Calculated properties

In experiments on Zn3P2 (P42/nmc), the volume is 18.59 Å³/atom (diffraction). Within DFT (PBEsol), Zn$_{3}$P$_{2}$ (#164) is found to have an average volume per atom of 16.2 Å³ per atom. Within DFT (PBEsol), ScGe$_{2}$TaO$_{6}$ (#225) is found to have an electron band mass of 0.28 m_e. Within DFT (PBE), HfSn$_{3}$O$_{8}$ (#71) (on the lattice of HfTi3O8) is found to have an average nearest-neighbour interatomic distance of 2.004 angstrom and a Sn-site bond length averaged over the 6 nearest neighbours of 2.008 angstrom. Within DFT (PBEsol), Zn4S3O (Cm) is found to have an average volume per atom of 17.2 Å³ per atom. CdSnTe$_{2}$ (#65) was studied in DFT (PBE), where its a-axis length equals 6.246 angstrom, its lattice constant b equals 18.69 angstrom, its c equals 6.246 angstrom, its volumetric mass density equals 6.646 g/cm³, its average nearest-neighbour interatomic distance equals 3.082 angstrom and its shortest center-to-vertex distance in the Cd coordination polyhedron equals 3.038 angstrom. Within PET-OMat-S (machine-learned potential), FeSi-type OsSi (remark: without LO-TO splitting) is found to have a highest phonon wavenumber at q = 0 (without LO–TO splitting) of 468 cm⁻¹. B$_{2}$NAs (#12) (-2% biaxial strain in the (001) plane) was studied in vdW-DF-C09, where its computed band-gap energy equals 0.00 eV. Ba$_{3}$HfTi$_{2}$O$_{9}$ (#123) (at 3 GPa) was studied in PET-OMat-S (machine-learned potential), where its average volume per atom equals 13.5 Å³ per atom. B19 TiPd (+3% uniaxial strain along [010]) was studied in revPBE, where its electronic DOS in a window of about ±0.2 eV centered on the Fermi energy equals 1.349 states/eV per atom and its average electron speed at the Fermi level equals 2.616 10⁵ m/s. Within r2SCAN meta-GGA, Cu$_{2}$Al$_{2}$HfSnO$_{8}$ (#44) (remark: doubtful: two programs disagree under PBEsol) is found to have a c of 8.983 angstrom. A 2D sheet of Bi$_{2}$SeS$_{2}$ was studied in DFT (PBEsol), where its ionization energy equals 5.22 eV. Ga$_{3}$P$_{2}$As (#156) (on the lattice of In3P2As) was studied in DFT (PBE), where its C44 equals 29.20 GPa, its Poisson's ratio from the Hill-averaged bulk and shear moduli equals -0.041, its polycrystalline longitudinal sound velocity equals 4.081 km/s, its transverse acoustic velocity v$_{T}$ in polycrystalline form equals 2.942 km/s and its θ$_{D}$^el equals 313.8 K. Within DFT (PBE), CuSbSe2 (R3m) is found to have an electronic DOS in a window of about ±0.2 eV centered on the Fermi energy of 0.422 states/eV per atom. ordered AlP$_{0.5}$As$_{0.5}$ (#115) (+2% uniaxial strain along [110]) was studied in DFT (PBEsol), where its mean lateral strain ε$_{lat}$ equals -0.660 %. A 2D sheet of Sn$_{3}$SSe$_{5}$ (+1% biaxial strain in its plane) was studied in DFT (PBEsol) (remark: doubtful), where its ionization energy equals 6.05 eV. Within DFT (PBEsol), InSc$_{3}$O$_{6}$ (#8) is found to have an electron band mass of 0.65 m_e. NdFeNi4 (P-6m2) (-2.4% uniaxial strain along [0001]) was studied in DFT (PBEsol), where its average volume per atom equals 13.4 Å³ per atom. Within PET-MAD-S 1.6 (machine-learned potential), Sr2ZrTiO6 (I4/m) (+1% uniaxial strain along [001]) is found to have an average volume per atom of 12.9 Å³ per atom. TaTi$_{3}$Si$_{2}$Ge$_{2}$ (#47) was studied in DFT (PBE), where its average volume per atom equals 15.8 Å³ per atom. Within MACE-MPA-0 (machine-learned potential), Li$_{4}$Ag$_{2}$ZnGe (#160) is found to have a ΔE$_{f}$ of -0.27 eV per atom. Within PET-MAD-S 1.6+D3(BJ) (machine-learned potential), WMoSe$_{3}$Te (#156) (-1% biaxial strain in the (0001) plane) is found to have an average volume per atom of 21.5 Å³ per atom. Within SevenNet-l3i5 (machine-learned potential), TaVTe$_{8}$ (#89) is found to have an average volume per atom of 30.8 Å³ per atom. Within RPBE, TaVO$_{5}$ (#6) (at 12 GPa) is found to have a computed direct gap E$_{g}$,dir of 1.323 eV. GeSiP$_{2}$O (#9) was studied in SevenNet-l3i5 (machine-learned potential), where its Hill shear modulus equals 21.60 GPa, its Hill Young's modulus E$_{H}$ equals 50.74 GPa, its Poisson's ratio from the Hill-averaged bulk and shear moduli equals 0.175, its polycrystalline longitudinal sound velocity equals 4.106 km/s, its transverse acoustic velocity v$_{T}$ in polycrystalline form equals 2.578 km/s and its θ$_{D}$^el equals 320.9 K.